DFT results

Within DD-r²SCANH, AlBN$_2$ (P$\bar{4}$m2) is found to have a calculated smallest valence-to-conduction band gap at the same k-point of 5.179 eV.
Within optB88-vdW, NbW$_4$Mo (C2/m) is found to have a density of electronic states g(E) within roughly 0.2 eV on either side of the Fermi level of 0.416 states/eV per atom.
Ta4SnC2P (P-6m2) was studied in MACE-MPA-0 (machine-learned potential), where its modulus of rigidity (Hill average) equals 112.3 GPa, its VRH Young's modulus equals 288.0 GPa, its elastic stiffness c11 equals 378.5 GPa, its elastic stiffness c12 equals 142.1 GPa, its elastic stiffness c13 equals 153.6 GPa and its elastic stiffness c33 equals 328.8 GPa.
Within GFN1-xTB (tight binding), InGa3As4 (P-43m) is found to have a volume per atom of 24.3 A^3/atom.
Within r²SCAN+SOC, Cu$_2$Pt (Cmcm) is found to have a volume per atom of 12.9 A^3/atom.
Ti$_6$ZnAl (Pm$\bar{3}$) was studied in HSE06, where its volume per atom equals 16.3 A^3/atom.
Within r²SCAN+D3(BJ)-ATM, ZrAuCl$_6$ (P$\bar{1}$) is found to have a density of electronic states g(E) within roughly 0.2 eV on either side of the Fermi level of 0.567 states/eV per atom.
Ti$_6$SeO$_5$ (P$\bar{6}$2m) (biaxially strained by +2% in the (10$\bar{1}$0) plane, cell otherwise fixed) was studied in r²SCAN+rVV10, where its calculated E$_{gap}$ equals 0.00 eV.
Cs$_2$Rb$_2$OI$_2$ (I4/mmm) was studied in r2SCAN, where its volumetric mass density equals 3.852 g/cm³, its nearest-neighbor distance averaged over all atoms equals 3.091 Å, its lattice parameter a equals 5.679 Å, its unit-cell edge length c equals 18.89 Å and its average bond length from I to its 9 closest atoms equals 3.945 Å.
MgCd3Te4 (Amm2) was studied in r2SCAN, where its minimum optical phonon frequency ω$_{min}$ at the Γ point (imaginary modes negative) equals 29.35 1/cm, its orientationally averaged electronic relative permittivity ε$_r$,∞ equals 6.737 and its long-wavelength index of refraction (isotropic average) equals 2.596.
Within HISS, CrGeF6 (R-3) (remark: doubtful: this method may have relaxed the cell to another structure than the given one) is found to have a calculated E$_{gap}$ of 4.94 eV.
ScAs3Se6 (R3m) (on the lattice of ScSb3Se6) was studied in evGW0@r²SCAN, where its calculated smallest valence-to-conduction band gap at the same k-point equals 1.104 eV.
Experiment gives CaCO3 (R-3c) a thermal conductivity of 3.6 W/(m K) (calcite, average value), a thermal conductivity of 4.6 W/(m K) (calcite, single crystal, in the basal plane, 273 K) and a thermal conductivity of 3.7 W/(m K) (along c, 295 K, laser-flash diffusivity times literature heat capacity and density). Within PET-MAD-S 1.6 (machine-learned potential), calcite (CaCO$_3$) is found to have a κ$_l$,avg (300 K) of 3.491 W/mK, a phonon thermal conductivity κ$_{ph}$ in the plane normal to c at room temperature of 3.282 W/mK, a lattice thermal conductivity κ$_L$ along c at room temperature of 3.909 W/mK and a κ$_l$,avg (300 K, no isotope scattering) of 3.508 W/mK.
Within WC, LaTi2Ir2 (I4/mmm) is found to have a density of electronic states g(E) within roughly 0.2 eV on either side of the Fermi level of 0.955 states/eV per atom.
Within r²SCAN0, Cd$_3$SSe$_2$ (P31m) is found to have a calculated E$_{gap}$ of 2.62 eV.
Within N12, MgNiO$_2$ (Pmmm) is found to have a formation enthalpy of -1.68 eV atom⁻¹.
ZrMoNbN3 (P3m1) was studied in MACE-MPA-0 (machine-learned potential), where its modulus of rigidity (Hill average) equals 65.76 GPa, its VRH Young's modulus equals 180.9 GPa, its elastic stiffness c11 equals 341.0 GPa, its elastic stiffness c12 equals 212.2 GPa, its elastic stiffness c13 equals 197.2 GPa and its elastic stiffness c33 equals 298.2 GPa.
Measurements on CuTaN2 (R-3m) find a volume of 12.38 Å³/atom (293 K, diffraction). CuTaN$_2$ (I4$_1$/amd) was studied in PET-MAD-S 1.6 (machine-learned potential), where its volume per atom equals 10.8 A^3/atom.
MgCd2ZnTe4 (P-42m) was studied in HSE06, where its calculated E$_{gap}$ equals 2.01 eV.
ordered Ga$_{0.5}$In$_{0.5}$As$_{0.5}$Sb$_{0.5}$ (P3m1) (+1.5% isotropic strain within the (11$\bar{2}$0) plane) was studied in LDA, where its strain energy per atom equals 4.498 meV/atom and its ⟨σ$_∥$⟩ (tension positive) equals 1.681 GPa.
Within MS2, RhB (P$\bar{6}$m2) is found to have a volume per atom of 10.2 A^3/atom.
TiSnPtSe6 (P3m1) (+3.6% biaxial strain in the (0001) plane) was studied in HSE06+D3(BJ), where its calculated E$_{gap}$ equals 0.00 eV.
ordered Au$_5$Sn$_{0.5}$Ge$_{0.5}$ (P$\bar{1}$) was studied in HSE06, where its calculated E$_{gap}$ equals 0.00 eV.
Within MS0, CdZn3Te3Se (Pmm2) is found to have a hole effective mass (harmonic mean over directions) of 0.467 m_e.
Si$_5$C$_3$ (R3m) (uniaxial strain ε = -1% along [0001]) was studied in r2SCAN (remark: without LO-TO splitting), where its ω$_{max}$(Γ) equals 826 1/cm.
kesterite-type MgCu$_2$SnSe$_4$ was studied in PBEsol, where its elastic stiffness c44 equals 29.62 GPa, its Voigt-Reuss-Hill Poisson ratio ν$_{VRH}$ equals 0.346, its longitudinal sound velocity v$_l$ (polycrystalline) equals 4.136 km s⁻¹, its polycrystalline shear wave velocity equals 2.008 km s⁻¹ and its θ$_D$ from the mean sound velocity equals 234.3 K.
Within WC, In$_2$Ga$_4$PBi$_5$ (P3m1) is found to have a calculated E$_{gap}$ of 0.00 eV.
MnZnGa (P4/nmm) was studied in LDA (remark: doubtful: it includes the strain energy of another functional's geometry), where its formation enthalpy equals 0.12 eV atom⁻¹.
Within SevenNet-0 (machine-learned potential), Lu$_3$GaN (Pm$\bar{3}$m) (remark: without LO-TO splitting) is found to have an ω$_{max}$(Γ) of 299 1/cm.
W$_3$Nb (Pm$\bar{3}$n) was studied in PBEsol, where its volume per atom equals 16.4 A^3/atom.
In$_4$Al$_3$P$_6$As (R3m) was studied in HSE06, where its calculated smallest valence-to-conduction band gap at the same k-point equals 1.904 eV and its hole effective mass (harmonic mean over directions) equals 0.293 m_e.
NaCaLaF$_6$ (P3) was studied in r2SCAN (remark: without LO-TO splitting), where its ω$_{max}$(Γ) equals 407 1/cm.